According to a search for hops corrected in HSE06 (with a learned potential, which alone relaxed some or all structures), rhombohedral SnZrO₃ (space group R3̄) (remark: here with no correction for the supercell's size) has an O vacancy migration barrier along the lowest-energy path (HSE06) of 0.64 eV.
According to r2SCAN, a (110)-oriented tetragonal AgCu₈ surface (space group I4/mmm) has a surface energy σ of 1.48 J m⁻².
According to r2SCAN, a (110)-oriented tetragonal La₂Si surface (space group I4/mmm) has an electron work function of 2.97 eV.
At the r2SCAN level, tetragonal TaZr₅Si₄ (space group P4/mbm) shows a formation enthalpy of -0.90 eV per atom.
At the r2SCAN level, tetragonal Y₂CaS₂F₄ (space group I4/mmm) shows a volume per atom of 15.3 Å^3/atom.
At the r2SCAN level, a (202̄1)-oriented epsilon-NbN surface (space group P6₃/mmc) shows a surface energy σ of 1.56 J m⁻².
According to an optimally tuned hybrid (PBE-based, with a spin-orbit correction), monoclinic Y₂Si₄CN₆ (space group P2₁/c) has a computed E_g,dir − E_g,fund (OT hybrid functional) of 0.03 eV.
At the r2SCAN+rVV10 level, rhombohedral ZnY₄Te₃ (space group R3̄m) shows a volume per atom of 28.0 Å^3/atom.
According to r2SCAN, trigonal In₄Ti₈CN₃ (space group P3̄m1) has a volume per atom of 14.5 Å^3/atom.
According to HSE06, tetragonal HfPbO₃ (space group I4/m) has a computed minimum direct band gap of 3.48 eV, a computed energy gap including spin-orbit interaction of 3.33 eV, a mass per unit volume of 8.30 g/cm³ and a decomposition energy (negative if stable) of 87 meV/atom. Experiment gives HfPbO3 (perovskite, Pbam) a band gap of 3.4 eV (optical measurement).
According to the study of adsorption in HSE06 (starting from r2SCAN+rVV10's structures), a (112̄0)-oriented hexagonal VInCl₃ surface (space group P6₃cm) (slab: large) has a HSE06 adsorption energy of CO of -0.03 eV.
At the PBEsol level, tetragonal Sn₁₆Zn₁₅AgSb₃₂ (space group P4̄) shows a computed E_g of 0.00 eV.
At the r2SCAN level, cubic Ru₄Cu₃O₁₂ (space group Im3̄) (wavelength: 633, thickness: 10) shows a lowest principal plasma energy of 2.70 eV, an intermediate principal plasma energy normalized to the largest of 1, a 633 nm reflectivity of 29 %, a quasi-static Q_LSPR (−ε_1/ε_2) at 633 nm of 0.00, a color coordinate L* of 60 and an a* of -2.
According to r2SCAN, Sr4FeRh2O9 (space group P321) has a formation enthalpy of -2.21 eV per atom.
At the r2SCAN level, rhombohedral Ta₂HfC₂ (space group R3̄m) shows a mass per unit volume of 14.13 g/cm³, an energy of cohesion of 8.36 eV per atom and an electronic density of states at the Fermi level N(E_F) of 0.182 per eV per atom.
According to r2SCAN+rVV10, monoclinic Ga₂MgTe₂Se₂ (space group C2) has a magnetic moment of 0.00 μB/atom.
According to r2SCAN, rhombohedral Ni₃Co₄ (space group R3̄m) has a formation enthalpy of 0.01 eV per atom.
According to r2SCAN, the (100) surface of CaY2O4 (space group Pnma) has a surface energy σ of 1.11 J m⁻².
At the r2SCAN level, a (102)-oriented monoclinic LaLiO₂ surface (space group P2₁/c) shows a surface energy σ of 0.78 J m⁻².
According to r2SCAN, a (010)-oriented monoclinic Cr₁₂Ba₁₇NaS₃₆ surface (space group C2) has a surface energy σ of 0.59 J m⁻².
According to r2SCAN, rhombohedral TaThC₂ (space group R3̄m) has a modulus of elasticity in shear of 146 GPa and a Young's modulus of 358 GPa.
At the r2SCAN+rVV10 level, triclinic AuCd₈Hg₇Te₈Se₈ (space group P1) shows a formation enthalpy of -0.38 eV per atom.
At the r2SCAN+rVV10 level, trigonal InPt₂Te₃ (space group P3̄m1) shows a mass per unit volume of 9.87 g/cm³, a decomposition energy (negative if stable) of -2 meV/atom, an energy of cohesion of 4.18 eV per atom and an electronic density of states at the Fermi level N(E_F) of 0.26 per eV per atom.
At the r2SCAN+rVV10 level, pyrochlore Ti₂La₂O₇ shows a mass per unit volume of 5.73 g/cm³ and an energy of cohesion of 7.11 eV per atom. As measured, Ti2La2O7 (P21) has a density of 5.6 g/cm³.
According to r2SCAN+rVV10, half-Heusler NiTmSb (remark: another defect is cheaper) has a ΔE for the lowest-energy site swap of two unlike atoms of 7.12 eV.
According to the study of doping limits (r2SCAN, against HSE06's band edges), zinc blende CdS (space group F4̄3m) has a lowest Fermi level attainable by p-type doping, referenced to the VBM of -0.05 eV and an upper limit of the Fermi level under n-type doping, measured down from the CBM of -0.96 eV.
According to r2SCAN, a (210)-oriented orthorhombic PtMgSi surface (space group Pnma) has a surface energy σ of 1.20 J m⁻².
According to HSEsol, tetragonal In₄BeZn₇Ag₄Te₁₆ (space group I4̄) has a mass per unit volume of 5.91 g/cm³ and a decomposition energy (negative if stable) of 15 meV/atom.
At the r2SCAN level, cubic AgCu₄Nd (space group F4̄3m) shows a formation enthalpy of -0.18 eV per atom.
According to r2SCAN, a (112̄1)-oriented trigonal Al₂NbTi₃ surface (space group P3̄m1) has an electron work function of 3.91 eV.
At the r2SCAN level, a (100)-oriented triclinic Zn₇Hg₈AgO₁₆ surface (space group P1̄) shows a surface energy σ of 0.40 J m⁻².
According to r2SCAN, GaBO3 (space group R-3c) has a volume per atom of 7.4 Å^3/atom. In experiments on GaBO3 (R-3c), the volume is 8.53 Å³/atom (100 K, diffraction).